DFT results

Within PW91+U, ZnCdSn2O6 (R3) is found to have an atomic volume of 12.4 Å³ per atom.
Nb3Cr2N5 (C2/m) was studied in PBE, where its longitudinal wave velocity of the polycrystalline aggregate equals 7.690 km s⁻¹, its polycrystalline transverse sound velocity equals 4.115 km s⁻¹ and its θ_D from the mean sound velocity equals 632.9 K.
Tl2SnCl6 (Fm-3m) was studied in r2SCAN, where its calculated bandgap energy equals 2.95 eV.
Within PBE0, YAlO3 (R-3c) is found to have a calculated bandgap energy of 7.56 eV.
MgGeO3 (P4mm) (P = 1 GPa) was studied in r2SCAN (remark: doubtful), where its hole eff. mass (directional harmonic avg.) equals 1.164 m_e.
Within HSE06, Pb2SnTiO6 (P21/c) is found to have a calculated bandgap energy of 2.68 eV.
CsAgF2 (P4/mmm) was studied in PBEsol (remark: without LO-TO splitting), where its top zone-centre optical mode equals 288 cm^-1.
Within PET-OMAD-S (machine-learned potential), a 2D slab of Ti2ZrSe6 is found to have a formation energy per atom of -1.18 eV per atom.
A sheet of Sb2Ge3O9 was studied in PBE0@PBE, where its ionization potential (IP) equals 7.74 eV.
rock-salt InN (Fm-3m) was studied in LDA, where its atomic volume equals 12.5 Å³ per atom. Measurements on InN (P63mc) find a volume of 15.39 Å³/atom (diffraction).
Within rSCAN, MoNbN2 (P-6m2) is found to have a calculated bandgap energy of 0.00 eV.
Within PBE, Hf3Zr2C2N3 (Cm) is found to have a cell length a of 10.80 Å, a length of lattice vector b of 3.258 Å, a cell parameter along the c axis of 7.991 Å, a calculated density of 10.65 g/cm^3, a nearest-neighbor distance averaged over all atoms of 2.279 Å and a β (conventional cell) of 119.6 deg.
Within PBEsol, orthorhombic ZnGeN2 (Pna21) (biaxially strained by +3% in the (001) plane) is found to have an atomic volume of 11.8 Å³ per atom. Measurements on unstrained ZnGeN2 (Pna21) find a volume of 11.40 Å³/atom (diffraction).
Within PBEsol, Fe2PtNi9 (P4/mmm) (biaxially strained by +4.5% in the (100) plane) is found to have a net magnetization of 0.94 Bohr magnetons per atom.
BaAl2SnO6 (R32) (P = 4.5 GPa) was studied in PBE, where its cell length a equals 5.364 Å, its cell parameter along the c axis equals 13.41 Å, its calculated density equals 6.052 g/cm^3 and its nearest-neighbor distance averaged over all atoms equals 2.007 Å.
Within r2SCAN+rVV10, Se (P3121) is found to have a hole eff. mass (directional harmonic avg.) of 0.370 m_e. Measurements on Se (P3121) find a hole mass of 1.4 m_e (trigonal, density-of-states).
Within PBEsol, ZrTi7Si8 (Pmmm) (under uniaxial strain of +2% in the [100] direction) is found to have a DOS within ~0.4 eV of E_F of 0.588 states/eV per atom and a σ_uniaxial (tensile > 0) of 2.391 GPa.
SnGe3Si2N8 (Pm) (under uniaxial strain of +1.6% in the [010] direction) was studied in HSE06@PBE, where its calculated bandgap energy equals 3.55 eV.
Within MACE-MPA-0 (machine-learned potential), YPdInO4 (I4mm) is found to have an atomic volume of 12.9 Å³ per atom.
In2AlAsSb2 (P3m1) (P = 4 GPa) was studied in PBE0, where its calculated smallest direct gap equals 0.947 eV.
SmRh2InBi (I4mm) was studied in PBEsol, where its cell length a equals 4.395 Å, its cell parameter along the c axis equals 11.52 Å, its calculated density equals 10.15 g/cm^3 and its nearest-neighbor distance averaged over all atoms equals 2.765 Å.
Within PET-OMat-S+D3(BJ) (machine-learned potential), Cd4SSeTe2 (P-42m) is found to have a formation energy per atom of -0.46 eV per atom.
Co3Ge2S2 (R-3m) (+1.2% uniaxial strain along [0001]) was studied in PBEsol, where its strain averaged over the two transverse directions equals -0.352 %.
SnSiO4 (C2) (-1.5% uniaxial strain along [010]) was studied in PBEsol, where its atomic volume equals 18.0 Å³ per atom.
In2GaAl3P6 (Cm) was studied in PBE, where its atomic volume equals 22.5 Å³ per atom.
Within PBE+D4, wurtzite CuI (P63mc) is found to have an atomic volume of 27.6 Å³ per atom. In the lab, CuI (P63mc) shows a volume of 28.51 Å³/atom (diffraction).
Within MACE-MPA-0 (machine-learned potential), SrLaInO4 (I4mm) (remark: without LO-TO splitting) is found to have a top zone-centre optical mode of 666 cm^-1.
In5AlP2As4 (Pm) (biaxially strained by -2.4% in the (001) plane, cell otherwise fixed) was studied in PBE0, where its calculated bandgap energy equals 1.69 eV.
InAl3C3 (P-6m2) (under uniaxial strain of +0.5% in the [0001] direction) was studied in LDA, where its atomic volume equals 13.2 Å³ per atom.
Within rev-vdW-DF2, GaAlBSb3 (Cm) is found to have a calculated density of 5.331 g/cm^3, a nearest-neighbor distance averaged over all atoms of 2.380 Å, a cell length a of 17.91 Å, a length of lattice vector b of 3.604 Å, a cell parameter along the c axis of 9.215 Å and a β (conventional cell) of 97.92 deg.
Al was studied in PBE, where its DOS within ~0.2 eV of E_F equals 0.412 states/eV per atom, its mean magnitude of the group velocity on the Fermi surface equals 14.34 10⁵ m/s, its shear modulus (VRH average) equals 27.85 GPa, its VRH Young's modulus equals 74.71 GPa, its elastic modulus C11 equals 110.6 GPa and its elastic modulus C12 equals 62.54 GPa. Experiment gives it a shear modulus of 25 GPa (approximate), a Young's modulus of 71 GPa (350 K), a C11 of 106.8 GPa (fcc, single crystal) and a C12 of 62.2 GPa (fcc, single crystal, 298 K).
A15 Mo3Os was studied in PET-OMat-S (machine-learned potential) (remark: without LO-TO splitting), where its top zone-centre optical mode equals 273 cm^-1.